Simulation summary

orthorhombic GeMnO₄ (No. 65) (temperature: 300) was studied in Boltzmann equation in r2SCAN (remark: without scattering by spins), where its lattice thermal conductivity (κ_xx + κ_yy + κ_zz)/3 at 300 K in r2SCAN equals 45.3 W/(m K), its lowest principal lattice thermal conductivity at 300 K from the phonon Boltzmann equation with r2SCAN force constants equals 31.10 W/(m K) and its ratio of maximum to minimum directional lattice thermal conductivity at 300 K from the Boltzmann transport equation with the r2SCAN functional equals 2.10.
Within Boltzmann equation in r2SCAN, alpha-BeO (temperature: 300) is found to have a lattice thermal conductivity (κ_xx + κ_yy + κ_zz)/3 at 300 K in r2SCAN of 379.4 W/(m K), a lowest principal lattice thermal conductivity at 300 K from the phonon Boltzmann equation with r2SCAN force constants of 376.59 W/(m K), a ratio of maximum to minimum directional lattice thermal conductivity at 300 K from the Boltzmann transport equation with the r2SCAN functional of 1.01, a mean phonon Γ/ω at 300 K (r2SCAN BTE) of 0.18 % and a wave-like tunneling fraction of the lattice thermal conductivity at 300 K from the Boltzmann transport equation with r2SCAN of 0.03 %. Experiment gives BeO (P63mc) a thermal conductivity of 370 W/(m K) (300 K).
Within Boltzmann equation in r2SCAN, trigonal CaHfO₆Te (No. 149) (temperature: 300) is found to have a lattice thermal conductivity (κ_xx + κ_yy + κ_zz)/3 at 300 K in r2SCAN of 6 W/(m K), a lowest principal lattice thermal conductivity at 300 K from the phonon Boltzmann equation with r2SCAN force constants of 3.36 W/(m K), a ratio of maximum to minimum directional lattice thermal conductivity at 300 K from the Boltzmann transport equation with the r2SCAN functional of 2.16, a mean phonon Γ/ω at 300 K (r2SCAN BTE) of 1.32 % and a wave-like tunneling fraction of the lattice thermal conductivity at 300 K from the Boltzmann transport equation with r2SCAN of 2.67 %.
monoclinic AlCsS₂ (No. 15) (temperature: 300) was studied in Boltzmann equation in r2SCAN, where its lattice thermal conductivity (κ_xx + κ_yy + κ_zz)/3 at 300 K in r2SCAN equals 2.55 W/(m K), its lowest principal lattice thermal conductivity at 300 K from the phonon Boltzmann equation with r2SCAN force constants equals 0.50 W/(m K), its ratio of maximum to minimum directional lattice thermal conductivity at 300 K from the Boltzmann transport equation with the r2SCAN functional equals 13.07, its mean phonon Γ/ω at 300 K (r2SCAN BTE) equals 3.90 % and its wave-like tunneling fraction of the lattice thermal conductivity at 300 K from the Boltzmann transport equation with r2SCAN equals 6.00 %.
Within Boltzmann equation in r2SCAN, tetragonal Al₂GaN₃ (No. 119) (temperature: 300) is found to have a lattice thermal conductivity (κ_xx + κ_yy + κ_zz)/3 at 300 K in r2SCAN of 128.0 W/(m K), a lowest principal lattice thermal conductivity at 300 K from the phonon Boltzmann equation with r2SCAN force constants of 82.00 W/(m K), a ratio of maximum to minimum directional lattice thermal conductivity at 300 K from the Boltzmann transport equation with the r2SCAN functional of 1.84, a mean phonon Γ/ω at 300 K (r2SCAN BTE) of 0.25 % and a wave-like tunneling fraction of the lattice thermal conductivity at 300 K from the Boltzmann transport equation with r2SCAN of 0.12 %.
Within Boltzmann equation in r2SCAN, MgBe2O3 (Imm2) (temperature: 300) is found to have a lattice thermal conductivity (κ_xx + κ_yy + κ_zz)/3 at 300 K in r2SCAN of 47.1 W/(m K), a lowest principal lattice thermal conductivity at 300 K from the phonon Boltzmann equation with r2SCAN force constants of 39.06 W/(m K), a ratio of maximum to minimum directional lattice thermal conductivity at 300 K from the Boltzmann transport equation with the r2SCAN functional of 1.58, a mean phonon Γ/ω at 300 K (r2SCAN BTE) of 0.58 % and a wave-like tunneling fraction of the lattice thermal conductivity at 300 K from the Boltzmann transport equation with r2SCAN of 0.68 %.
Within Boltzmann equation in r2SCAN, BeB7As7Te (Pmm2) (temperature: 300) is found to have a lattice thermal conductivity (κ_xx + κ_yy + κ_zz)/3 at 300 K in r2SCAN of 203.5 W/(m K), a lowest principal lattice thermal conductivity at 300 K from the phonon Boltzmann equation with r2SCAN force constants of 53.47 W/(m K), a ratio of maximum to minimum directional lattice thermal conductivity at 300 K from the Boltzmann transport equation with the r2SCAN functional of 5.33, a mean phonon Γ/ω at 300 K (r2SCAN BTE) of 0.08 % and a wave-like tunneling fraction of the lattice thermal conductivity at 300 K from the Boltzmann transport equation with r2SCAN of 0.04 %.
Within Boltzmann equation in r2SCAN, orthorhombic AgLiLu₂Mg₈S₁₂ (No. 22) (temperature: 300) is found to have a lattice thermal conductivity (κ_xx + κ_yy + κ_zz)/3 at 300 K in r2SCAN of 1.7 W/(m K), a lowest principal lattice thermal conductivity at 300 K from the phonon Boltzmann equation with r2SCAN force constants of 1.37 W/(m K), a ratio of maximum to minimum directional lattice thermal conductivity at 300 K from the Boltzmann transport equation with the r2SCAN functional of 1.57 and a mean relative phonon linewidth at 300 K (r2SCAN) of 3.5 %.